Calculated properties

Within PBE+D3(BJ), vanadium tin sulfide (VSnS4) (space group No. 164) ([1-100] axis strained by +2%, remaining dimensions unchanged) is found to have a net magnetization of 0.17 μB/atom.
Na2H3CO4F (space group P21/m) (-1% biaxial strain in the (010) plane) was studied in DFT-r2SCAN (remark: doubtful), where its direction-averaged hole mass m_h (harmonic mean) equals 5.463 m0.
Within DFT-PBE, chromium manganese nickel silicide (Cr3Mn3Ni16Si7) (space group No. 1) is found to have a formation enthalpy of -0.40 eV/atom.
Within DFT-PBE, P3-type NaVS2 is found to have an average volume per atom of 18.4 Å³/atom. Experiment gives it a volume of 16.98 Å³/atom (diffraction).
Within DFT-PBE, tantalum sulfide (Ta2S5) (space group No. 139) is found to have a formation enthalpy of -0.54 eV/atom.
Within HSEsol, B1 silver(I) chloride is found to have a calculated band gap of 2.26 eV. Experimentally, it has a band gap of 3.3 eV (approximate).
FeCo2Pt intermetallic (space group No. 10) was studied in EAM (force field) (remark: without LO-TO splitting), where its ω_max(Γ) equals 279 cm-1.
hafnium molybdenum nitride (HfMoN2) (space group No. 164) (under biaxial strain of -1% in the (10-10) plane) was studied in MACE-MPA-0 (machine-learned potential), where its energy relative to the unstrained structure equals 3.346 meV atom⁻¹ and its mean in-plane stress σ_∥ (positive = tensile) equals -4.767 GPa.
A sheet of ZrTiSn2Te8 was studied in DFT (LDA), where its work function Φ equals 5.22 eV.
barium strontium molybdenum oxide (BaSrMo2O6) (space group No. 123) (under biaxial strain of +2% in the (110) plane) was studied in DFT (LDA), where its electronic density of states near the Fermi level (within about 0.2 eV) equals 0.366 states/eV per atom.
Os2BSb (space group P21) was studied in DFT-PBE, where its calculated band gap equals 0.00 eV.
A sheet of Sb1 Sc1 Se1 Te2 was studied in HSEsol, where its calculated direct gap E_g,dir equals 1.328 eV.
Within DFT (LDA), Al2BP3 (space group P3m1) (on the lattice of Ga2BP3) is found to have a conduction-band effective mass of 0.33 m0.
Co6PtMn (space group P4/mmm) was studied in SevenNet-0 (machine-learned potential), where its average volume per atom equals 11.6 Å³/atom.
Within DFT-PBE, L10 PdZn (uniaxial [001] strain of +1.6%) is found to have a lowest optical phonon frequency at Γ (imaginary shown as negative) of 149.3 cm-1.
D019 Ti3Sn (P = 9 GPa) was studied in DFT-PBEsol, where its change in cell volume equals -6.071 %.
Within EAM (force field), L12 Au3Cu (uniaxial [001] strain of -1%) (remark: without LO-TO splitting) is found to have an ω_max(Γ) of 157 cm-1.
Within DFT-PBEsol, cobalt nickel germanide (Co3NiGe2) (space group No. 6) (+4.5% shear, axes [100] and [010]) is found to have a calculated band gap of 0.00 eV.
Ge1 O8 Pb1 Si2 (space group No. 5) was studied in PW91, where its conduction-band effective mass equals 0.82 m0.
HfTiI8 (space group P2) was studied in SevenNet-l3i5+D3(BJ) (machine-learned potential), where its lowest optical phonon frequency at Γ (imaginary shown as negative) equals 26.23 cm-1.
Within DFT-r2SCAN, MnP-type nickel monogermanide (uniaxial [100] strain of -0.75%) is found to have an electronic density of states near the Fermi level (within about 0.2 eV) of 0.304 states/eV per atom.
hafnium zirconium titanium nitride (HfZrTi2N4) (space group No. 8) (uniaxial [010] strain of +3%) was studied in DFT-PBEsol, where its lattice parameter along the a axis equals 10.17 Å, its unit cell dimension b equals 3.192 Å, its c-axis length equals 5.343 Å, its theoretical density equals 8.183 g/cm³, its avg. NN distance r_NN equals 2.136 Å and its shortest N–neighbor distance in the first coordination shell equals 2.101 Å.
zinc tin diphosphide (ZnSnP2) (space group No. 115) was studied in DFT-HSE06, where its calculated direct gap E_g,dir equals 1.159 eV. In the lab, ZnSnP2 (chalcopyrite, I-42d) shows a band gap of 1.45 eV.
Hf3Zr2O10 (space group I4/mmm) was studied in DFT-PBEsol (remark: doubtful), where its direction-averaged hole mass m_h (harmonic mean) equals 0.731 m0.
Within GFN1-xTB (tight binding), gallium aluminum nitride (Ga3AlN4) (space group No. 6) (ordered, space group Pm, 33% unlike pairs) is found to have an energy relative to the Pm ordering with 38% unlike pairs of 1.284 meV atom⁻¹.
ruthenium cobalt nickel germanide (RuCoNi2Ge4) (space group No. 6) was studied in MACE-MPA-0 (machine-learned potential), where its average volume per atom equals 14.1 Å³/atom.
fluorite-type magnesium difluoride (space group No. 225) was studied in DFT-PBEsol, where its formation enthalpy equals -3.43 eV/atom. Experiment gives MgF2 (P42/mnm) a formation enthalpy of -1113 kJ/mol (298 K).
Within DFT-PBE, Mg3NiGa9Si5 (space group P-62m) is found to have a formation enthalpy of 0.00 eV/atom.
h-boron nitride was studied in GW (G0W0@PBE), where its calculated band gap equals 5.07 eV. Experimentally, BN (P63/mmc) has a band gap of 6.4 eV (hexagonal, approximate).
LiTl2Bi3Se6 (space group C2/m) was studied in PET-OMat-S (machine-learned potential) (remark: without LO-TO splitting), where its ω_max(Γ) equals 163 cm-1.
Within DFT (LDA), CuIn4 intermetallic (space group No. 139) is found to have an electronic density of states near the Fermi level (within about 0.2 eV) of 0.447 states/eV per atom.
Within DFT-PBE, lanthanum lutetium oxide (LaLuO3) (space group No. 156) is found to have a lowest optical phonon frequency at Γ (imaginary shown as negative) of 93.94 cm-1, an average ε_∞ of 4.500, a static refractive index n(0) averaged over directions of 2.121 and a birefringence (n_e − n_o) of -0.043.